Computed values

With DD-RSH-CAM, we obtain for 33R-SiC (R3m, rhombohedral) (+3% biaxial strain in the (0001) plane, other dimensions held) (remark: doubtful: the result may have an error that comes from the set-up or the analysis) a calculated minimum direct band gap of 5.243 eV. In experiments on unstrained SiC (3C, F-43m), the smallest direct gap is 6.0 eV (298 K).
With DSH, we obtain for gamma-Sr2GeSe4 a calculated minimum direct band gap of 3.369 eV. As measured, Sr2GeSe4 (Ama2) has a band gap of 2.0 eV (optical).
Calculations on CdZn3S4 (R3m) with HSE06 yield a calculated minimum direct band gap of 2.682 eV. As measured, Cd0.25Zn0.75S (alloy, P63mc) has a band gap of 3.2 eV (film, optical absorption).
Calculations on Ba4Po3S (Pm-3m) with DD-r2SCANH yield a calculated minimum direct band gap of 2.808 eV.
Calculations on hexagonal Na2LiSb (sodium lithium antimonide) (P6_3/mmc, hexagonal) with WC yield a calculated minimum direct band gap of 0.715 eV.
Calculations on rhombohedral CaCdO2 (calcium cadmium oxide) (R-3m, rhombohedral) with HSE06 yield a calculated minimum direct band gap of 3.838 eV and a direction-averaged hole mass mh (harmonic mean) of 0.785 m_0. Measurements on Cd0.5Ca0.5O (alloy, Fm-3m) find an optical gap of 2.83 eV.
With r2SCAN+rVV10, we obtain for SiBr4 (I-42m) (at 1 GPa) a calculated minimum direct band gap of 4.550 eV.
Calculations on MgCdSnS3 (P3m1) with HSE06 yield a calculated minimum direct band gap of 1.759 eV.
With GGA-PBEsol, we obtain for MgSiO3 (R32) a calculated minimum direct band gap of 5.310 eV. Measurements on MgSiO3 (enstatite, Pbca) find a band gap of 8.8 eV (300 K, normal-incidence specular reflectance).
Calculations on w-BAs (+0.5% biaxial strain in the (10-10) plane) with DD-r2SCANH yield a calculated minimum direct band gap of 2.956 eV. As measured, unstrained BAs (F-43m) has a smallest direct gap of 4.12 eV (298 K, ellipsometry).
With revTPSS, we obtain for monoclinic PNO (Cc, monoclinic) (+1% biaxial strain in the (001) plane) a calculated minimum direct band gap of 5.723 eV.
With B3LYP, we obtain for tetragonal Ga2AlN3 (gallium aluminum nitride) (I-4m2, tetragonal) (at 7.5 GPa) a calculated minimum direct band gap of 4.486 eV. As measured, Ga2AlN3 (alloy, P63mc) has a band gap of 4.09 eV (film, photoluminescence peak).
Calculations on monoclinic Ca2P2O7 (C2/m, monoclinic) with HISS yield a calculated minimum direct band gap of 8.482 eV.
Calculations on trigonal GaAl2As3 (gallium aluminum arsenide) (P3m1, trigonal) (+2.4% biaxial strain in the (11-20) plane, other dimensions held) with GW (G0W0 from PBEsol) yield a calculated minimum direct band gap of 1.431 eV.
With HSE06, we obtain for LiSrIrH6 (F-43m) a calculated minimum direct band gap of 4.780 eV.
With r²SCAN, we obtain for orthorhombic InAl3P3As (Pmm2, orthorhombic) (on the lattice of GaAl3P3As) a calculated minimum direct band gap of 1.782 eV.
With GGA-PBEsol, we obtain for hexagonal diamond Si (P63/mmc) (+1.5% biaxial strain in the (0001) plane, other dimensions held) a calculated minimum direct band gap of 0.741 eV. Measurements on unstrained Si (Fd-3m) find a smallest direct gap of 3.48 eV.
With r2SCAN+D3(BJ), we obtain for orthorhombic Ba-Mg-Bi compound Ba2MgBi2 (Cmc2_1, orthorhombic) a calculated minimum direct band gap of 0.899 eV.
With WC, we obtain for monoclinic RbCl2 (rubidium chloride) (C2/m, monoclinic) a calculated minimum direct band gap of 2.675 eV.
With LDA, we obtain for orthorhombic Cu2ZnSiS2Se2 (Fmm2, orthorhombic) a calculated minimum direct band gap of 0.804 eV.
Calculations on tetragonal Mg2CdZnO4 (magnesium cadmium zinc oxide) (I-42m, tetragonal) with HSE06 yield a calculated minimum direct band gap of 2.993 eV.
With GW (G0W0 from HSE06), we obtain for trigonal ordered ZnS0.25Se0.75 (P3m1, trigonal) (-1.5% biaxial strain in the (0001) plane, other dimensions held) a calculated minimum direct band gap of 3.118 eV.
Calculations on trigonal RaMgPH (P3m1, trigonal) (-1% biaxial strain in the (0001) plane) with HSE06 yield a calculated minimum direct band gap of 3.041 eV, an elastic strain energy of 1.778 meV per atom and a direction-averaged in-plane stress σip (positive for tension) of -1.202 GPa.
With DD-r2SCANH, we obtain for monoclinic GaScIn2N4 (gallium scandium indium nitride) (Cm, monoclinic) (+2% biaxial strain in the (100) plane) a calculated minimum direct band gap of 2.425 eV.